DFT results

Within r²SCAN shifted to the HSE06 gap, RhGeS (P2_1, monoclinic) is found to have a calculated onset energy in excess of the band gap Eg of 0.23 eV, an absorption threshold for vertical transitions at α = 10 μm⁻¹ of 1.40 eV, an α at 589 nm (direct transitions only) of 29 per μm and a photovoltaic efficiency limit of a 0.5 μm film from direct optical transitions of 24.7 %.
Within r²SCAN+rVV10, MgBr2·2H2O (C2/m, monoclinic) is found to have a convex hull distance ΔE_hull of 0.0 meV/atom, a cohesive energy of 3.54 eV per atom and a theoretical density of 2.91 g/cc.
Within DFT-r2SCAN, Er2RhSi3 (P63/mmc) is found to have an atomic volume of 18.4 Å3/atom. When Er2RhSi3 (P63/mmc) is measured, the volume is 18.42 Å³/atom (diffraction).
Rb3AsSe4 (Pnma, orthorhombic) was studied in r²SCAN+rVV10, where its calculated VBM–CBM gap equals 1.66 eV.
anti-K2NiF4-type Sr4Sb2O was studied in r²SCAN+SOC, where its r2SCAN band gap with spin-orbit coupling equals 1.15 eV.
TiFeRh6 (P4/mmm, tetragonal) was studied in DFT-r2SCAN, where its density of states at the Fermi energy equals 0.75 per eV per atom.
Within r²SCAN+rVV10, Y2SnS4 (Fd-3m) is found to have a Pugh ratio (K/G) of 8.82, a speed of sound (longitudinal) of 4.26 km s⁻¹, a shear wave velocity of 1.34 km s⁻¹, an average sound velocity of 1.52 km s⁻¹, a θD of 151 K and a κL,min of 0.43 W m-1 K-1.
Ag4ZnGa5 (C2/m) was studied in DFT-r2SCAN, where its first-neighbor distance r(Ga–Ga) equals 2.61 Å, its minimum Ag–Ga interatomic distance equals 2.65 Å and its minimum Zn–Ga interatomic distance equals 2.68 Å.
Within r²SCAN+U, Mn5Sb(PO4)6 (P1, triclinic) is found to have an effective electron mass at 7° to the [10−1] direction of 1.7 mₑ, an effective electron mass at 8° to the [101] direction of 3.3 mₑ and an electron effective mass perpendicular to the ac plane of 23 mₑ.
Y2MnNi3P4 (P-4m2, tetragonal) was studied in DFT-r2SCAN, where its largest sphere-integrated spin magnetic moment equals 3.19 μB.
Within DFT-r2SCAN, ZrMnNi (Imma, orthorhombic) is found to have a hyperbolic window width of 0.00 eV and a mean imaginary part of the interband dielectric function from 800 to 2500 nm of 42.
Cs2LiPO4 (Cmc2_1, orthorhombic) was studied in r²SCAN+SOC, where its valence-band spin splitting equals 2 meV and its spin splitting of the conduction band equals 0.00 meV.
Within DFT-HSE06, La5Os2O12 (C2/m) is found to have a calculated VBM–CBM gap of 1.25 eV.
CaSiO3 (calcium metasilicate) (C2/m, monoclinic) was studied in r²SCAN shifted to the HSE06 gap, where its absorption threshold for vertical transitions at α = 1 μm⁻¹ equals 7.19 eV, its calculated onset energy in excess of the band gap Eg equals 0.53 eV, its absorption threshold for vertical transitions at α = 10 μm⁻¹ equals 7.93 eV, its α at 589 nm (direct transitions only) equals 0.00 per μm and its photovoltaic efficiency limit of a 0.5 μm film from direct optical transitions equals 0.0 %.
Within DFT-r2SCAN, La2Y2Co (C2/m, monoclinic) is found to have an unscreened plasma frequency of 2.33 eV, an rms Fermi velocity ⟨v_F²⟩^(1/2) of 2.38 ×10⁵ m/s, an interconnect figure of merit ρλ of 22.9 ×10⁻¹⁶ Ω m², a minimum unscreened plasma frequency of 1.70 eV, an ωp,max of 2.96 eV and a ρλ along the most favorable axis of 14.9 ×10⁻¹⁶ Ω m².
Within DFT-r2SCAN, Ca2Rh2Cu (Immm) is found to have a Rh 4d orbital occupancy per atom of 8.7, an occupied Rh 4d band center relative to the Fermi level of -2.24 eV, a Cu 3d orbital occupancy per atom of 9.8 and an occupied Cu 3d band center relative to the Fermi level of -2.83 eV.